DFT results

Ni₄GeSi₃ [Pm] by PET-OMat-S (machine-learned potential) -> Voigt–Reuss–Hill shear modulus 58.48 GPa, Hill-averaged Young's modulus 155.9 GPa
Rh-Co-Ir compound RhCoIr₂ [C2/m] by r2SCAN (remark: not the ground state) -> net spin moment 0.59 μB/atom
manganese cobalt aluminum silicide (MnCoAlSi) [F4̄3m] by vdW-DF-C09 (remark: doubtful) -> density of states N(E) averaged over approximately EF ± 0.2 eV 0.749 states/eV per atom
c-boron nitride, at 4.5 GPa by GW (G0W0@PBE) -> computed Eg (direct) 11.05 eV [experiment: BN (hexagonal layered, P63/mmc): smallest direct gap = 6.36 eV (film, 300 K, photocurrent excitation spectroscopy)]
Mo₂S₃Te [P3m1] by HSE06 -> computed Eg (direct) 1.158 eV
corundum-type indium(III) sulfide by LDA -> crystal density 5.038 g/cm^3, average distance from each atom to its closest neighbor 2.538 angstrom, cell parameter a 6.527 angstrom, lattice parameter c 17.47 angstrom, shortest In nearest-neighbor distance 2.538 angstrom [experiment: a = 6.561, c = 17.57 Å (diffraction); In2S3 (β, I41/amd): density = 4.63 g/cm³ (300 K)]
Ni-Au-In-Sn compound Ni₃Au₃InSn [Pmm2] by PBEsol -> V/N 16.6 Å³ per atom
Ni-Cu-Bi compound Ni₅CuBi₂ [Amm2] by WC -> density of states N(E) averaged over approximately EF ± 0.2 eV 1.022 states/eV per atom
lanthanum yttrium aluminum oxide (LaYAl₂O₆) [I4̄2m], at 1.5 GPa by r2SCAN (remark: doubtful) -> harmonic average of the effective mass of holes over crystal directions 1.122 m0
gallium aluminum arsenide (Ga₂Al₃As₅) [I4̄m2], ε_biax = +1.6% in the (001) plane by PBE -> conduction-band effective mass 0.06 m0
Co2NiSi6 [Immm], at 8 GPa by PBE -> V/N 12.4 Å³ per atom
FeSb [P63/mmc] by PBE (remark: doubtful) -> crystal density 8.623 g/cm^3, average distance from each atom to its closest neighbor 2.560 angstrom, cell parameter a 3.968 angstrom, lattice parameter c 5.017 angstrom, average distance from the Sb site to its 6 nearest neighbors 2.612 angstrom [experiment: density = 8.05 g/cm³ (hexagonal, X-ray diffraction), a = 4.06, c = 5.13 Å (NiAs type, composition may deviate from nominal)]
tungsten iridium oxide (WIr₃O₈) [P2/m] by PET-OMat-S (machine-learned potential) -> Voigt–Reuss–Hill shear modulus 91.63 GPa, Hill-averaged Young's modulus 245.4 GPa, νH 0.339, longitudinal acoustic velocity (polycrystalline average) 5.869 km s⁻¹, transverse wave speed cT in a polycrystalline solid 2.897 km s⁻¹, Debye temperature ΘD from the average sound velocity 432.0 K
gallium aluminum oxide (Ga₃AlO₆) [Cm], uniaxially strained by +1.5% along [001] by PBE -> V/N 10.7 Å³ per atom
MgHfSb2 [R-3m] by LDA -> V/N 24.2 Å³ per atom
Ag-In-Au-Sn compound AgInAu₂Sn [P3m1], at 6 GPa by PBE -> cell parameter a 4.544 angstrom, lattice parameter c 5.864 angstrom, crystal density 11.64 g/cm^3, average distance from each atom to its closest neighbor 2.742 angstrom, shortest Au–neighbor distance in the first coordination shell 2.714 angstrom, distance from gold to the furthest atom in its first coordination sphere 3.320 angstrom
Na3RbF4 [Pm-3m] by LDA (remark: doubtful: it includes the strain energy of another functional's geometry) -> enthalpy of formation -2.69 eV atom⁻¹
Cr-Tl compound Cr₂Tl [I4/mmm] by PET-MAD-S 1.6 (machine-learned potential) (remark: without LO-TO splitting) -> top zone-centre optical mode 278 cm-1
BiSb₃Te₆ [R3m], ε_biax = -1% in the (0001) plane by SevenNet-0+D3(BJ) (machine-learned potential) -> V/N 31.6 Å³ per atom
Zn₄SSe₂Te [Pmm2], uniaxial ε_[100] = +2%, ε⊥ = 0 by Stillinger-Weber (force field) -> E_strain 3.981 meV per atom, stress along the uniaxial loading direction (positive for tension) 2.657 GPa
wurtzite GaN [P63mc], -2% biaxial strain in the (0001) plane by HSE06+D3(BJ) -> computed Eg (direct) 3.084 eV [experiment: unstrained GaN (wurtzite, P63mc): band gap = 3.5 eV (300 K)]
Si2GeO6 [C222], +1% biaxial strain in the (010) plane by PBE+D3(BJ) -> V/N 14.7 Å³ per atom
SnGeSi₈C₁₀ [Pm], [001], [010] shear strain component = +3.6% by PBEsol -> harmonic average of the effective mass of holes over crystal directions 0.615 m0, E_strain 5.999 meV per atom, shear stress 4.838 GPa
InBSb₂ [R3m] by LDA -> elastic constant C13 47.29 GPa, elastic constant C33 136.5 GPa, elastic constant C44 24.91 GPa, νH 0.322, Vickers hardness predicted by an empirical model 3.557 GPa, longitudinal acoustic velocity (polycrystalline average) 3.830 km s⁻¹